{"compound": "CsAgO (cesium silver oxide)", "space_group": "I4/mmm", "system": "pressurized to 4 GPa", "method": "PBE+D3(BJ)", "volume per atom [Å³ per atom]": 23.6, "measured": "CsAgO (I4/mmm) at ambient pressure: volume = 26.96 Å³/atom (diffraction)"}